First-principles data

With hybrid DFT (HSE06), we obtain for AgGaSSe (space group I2_12_12_1, #24) a calculated band gap of 1.9 eV. As measured, AgGaSSe (alloy, I-42d) has a band gap of 2.33 eV (nanostructure, UV-vis absorption edge extrapolation).
Calculations on ZrNiB4 (space group Cmmm) with DFT (r2SCAN) yield a calculated band gap of 0.0 eV.